{"compound": "RbCuO", "space_group": "I4/mmm", "method": "PBEsol+U", "conduction-band effective mass [m0]": 0.54}
{"compound": "Ga7P6As", "space_group": "Cm", "method": "GGA-PBEsol", "enthalpy of formation [eV atom⁻¹]": -0.39}
{"compound": "elemental silver", "method": "r²SCAN", "elastic modulus C44 [GPa]": 45.66, "observed": "C44 = 43.7 GPa (single crystal)"}
{"compound": "TiNb₄C₂N₃", "space_group": "R-3m", "system": "at 2.5 GPa", "method": "GGA-PBE", "(V − V0)/V0 [%]": -0.841}
{"compound": "Sc₃AlO₆", "space_group": "R3", "method": "GGA-PBEsol", "conduction-band effective mass [m0]": 2.41}
{"compound": "HfSiC₂", "space_group": "P6₃mc", "method": "GGA-PBEsol", "conduction-band effective mass [m0]": 0.50}
{"compound": "Zr3TiN4", "space_group": "Pm-3m", "method": "SCAN", "electronic density of states near the Fermi level (within about 0.2 eV) [states/eV per atom]": 0.375}
{"compound": "YAlN₂", "space_group": "P3m1", "method": "GGA-PBE", "conduction-band effective mass [m0]": 0.33}
{"compound": "GaAlBAs₃", "space_group": "P3m1", "method": "GGA-PBE", "mean atomic volume [Å³/atom]": 20.3}
{"compound": "CsCl-type potassium bromide", "system": "at 4 GPa", "method": "HSE06@PBE", "calculated Eg (direct) [eV]": 6.248, "observed": "KBr (Fm-3m) at ambient pressure: band gap = 7.4 eV"}
{"compound": "LaYSc₂O₆", "space_group": "P4/mmm", "method": "PET-OMat-S (machine-learned potential)", "mean atomic volume [Å³/atom]": 13.3}
{"compound": "SiGe₁₁", "space_group": "P3m1", "method": "GGA-PBEsol", "mean atomic volume [Å³/atom]": 22.8}
{"compound": "ScBi₂AlO₆", "space_group": "R3", "method": "GGA-PBE", "mass density [g/cc]": 7.240, "nearest-neighbor distance averaged over all atoms [Å]": 2.052, "cell parameter a [Å]": 5.628, "c lattice constant [Å]": 14.70, "average distance from the Bi site to its 6 nearest neighbors [Å]": 2.426}
{"compound": "EuCo₂Al₉", "space_group": "P6/mmm", "method": "GGA-PBE", "cell parameter a [Å]": 7.877, "c lattice constant [Å]": 3.878, "mass density [g/cc]": 4.085, "nearest-neighbor distance averaged over all atoms [Å]": 2.510, "shortest bond length from Eu to its first coordination sphere [Å]": 3.490, "maximum first-shell bond length around europium [Å]": 3.939, "observed": "a = 7.865, c = 3.898 Å (293 K, diffraction)"}
{"compound": "bcc elemental iron", "space_group": "Im-3m", "method": "GGA-PBEsol", "mass density [g/cc]": 8.583, "nearest-neighbor distance averaged over all atoms [Å]": 2.412, "cell parameter a [Å]": 2.785, "average distance from the Fe site to its 8 nearest neighbors [Å]": 2.412, "observed": "density = 7.88 g/cm³ (native iron, cubic), a = 2.86 Å (α, bcc, 293 K)"}
{"compound": "CdHgZnS₃", "space_group": "P3m1", "method": "Stillinger-Weber (force field)", "incompressibility [GPa]": 77}
{"compound": "zinc indate", "space_group": "Pnma", "system": "at 1.5 GPa", "method": "SevenNet-0 (machine-learned potential)", "mean atomic volume [Å³/atom]": 13.3}
{"compound": "aluminium", "method": "r²SCAN", "electronic density of states near the Fermi level (within about 0.2 eV) [states/eV per atom]": 0.348, "⟨vF⟩ [10⁵ m/s]": 15.40, "Hill-averaged shear modulus GH [GPa]": 45.64, "Young's modulus E in the Hill approximation [GPa]": 117.6, "elastic modulus C11 [GPa]": 145.5, "elastic modulus C12 [GPa]": 66.15, "observed": "shear modulus = 24.5 GPa (commercial purity, 99.0% Al), Young's modulus = 70 GPa (bulk), C11 = 106.8 GPa (single crystal, 300 K), C12 = 61.3 GPa (cubic, single crystal, 298 K)"}
{"compound": "hexagonal chromium disilicide", "system": "-0.75% biaxial strain in the (0001) plane", "method": "LDA", "mean atomic volume [Å³/atom]": 11.1, "observed": "unstrained CrSi2 (P6422): volume = 12.02 Å³/atom (diffraction)"}
{"compound": "MnFe₂Ni", "space_group": "Pmmm", "method": "GGA-PBE", "remark": "doubtful", "enthalpy of formation [eV atom⁻¹]": -0.01}
{"compound": "NaAuTe", "space_group": "P4/nmm", "method": "r²SCANh", "calculated Eg (direct) [eV]": 0.553}
{"compound": "TiSSe", "system": "sheet", "method": "RPBE", "electronic density of states near the Fermi level (within about 0.2 eV) [states/eV per atom]": 0.194}
{"compound": "AlGa5P6", "space_group": "Cm", "method": "PET-OMAD-S (machine-learned potential)", "mean atomic volume [Å³/atom]": 20.2}
{"compound": "ZnTlInO4", "space_group": "R3m", "method": "GGA-PBE", "mean atomic volume [Å³/atom]": 14.2}
{"compound": "PbSnSTe", "space_group": "P4/mmm", "system": "at 3 GPa", "method": "PW91", "mean atomic volume [Å³/atom]": 28.9}
{"compound": "InAlSb2", "space_group": "P-4m2", "method": "HSE06", "calculated band gap Eg [eV]": 1.15}
{"compound": "ordered Sn₀.₇₅Ge₀.₂₅O₂", "space_group": "Immm", "system": "+0.75% shear strain between [010] and [100]", "method": "PET-OMat-S (machine-learned potential)", "energy difference ΔE with respect to the unstrained lattice [meV/atom]": 0.223, "shearing stress [GPa]": 0.791}
{"compound": "molybdenum(IV) selenide", "system": "2D form, +2% uniaxial strain in its plane, at right angles to a shortest lattice vector, other dimensions held", "method": "GGA-PBE", "energy difference ΔE with respect to the unstrained lattice [meV/atom]": 4.123, "uniaxial stress as force per unit width (positive for tension) [N/m]": 2.012}
{"compound": "Cu", "space_group": "Fm-3m", "method": "GGA-PBE", "electronic density of states near the Fermi level (within about 0.2 eV) [states/eV per atom]": 0.296, "⟨vF⟩ [10⁵ m/s]": 11.14, "Hill-averaged shear modulus GH [GPa]": 50.21, "Young's modulus E in the Hill approximation [GPa]": 134.6, "elastic modulus C11 [GPa]": 166.4, "elastic modulus C12 [GPa]": 127.7, "observed": "shear modulus = 46 GPa (99.90% pure), Young's modulus = 130 GPa (fcc), C11 = 168 GPa (single crystal, 300 K), C12 = 121.4 GPa (A1, single crystal, 298 K, adiabatic)"}
{"compound": "Ta₂NbC₃", "space_group": "Amm2", "method": "GGA-PBEsol", "enthalpy of formation [eV atom⁻¹]": -0.24}
{"compound": "Pd2Se3S", "space_group": "P21", "system": "+1% uniaxial strain along [010]", "method": "GGA-PBEsol", "remark": "doubtful", "electronic density of states near the Fermi level (within about 0.4 eV) [states/eV per atom]": 0.260}
{"compound": "YCu4Al8", "space_group": "I4/mmm", "method": "GGA-PBE", "cell parameter a [Å]": 8.830, "c lattice constant [Å]": 5.151, "mass density [g/cc]": 4.622, "nearest-neighbor distance averaged over all atoms [Å]": 2.643, "shortest bond length from Al to its first coordination sphere [Å]": 2.571, "maximum first-shell bond length around aluminum [Å]": 3.198, "observed": "a = 8.748, c = 5.146 Å (Mn12Th type)"}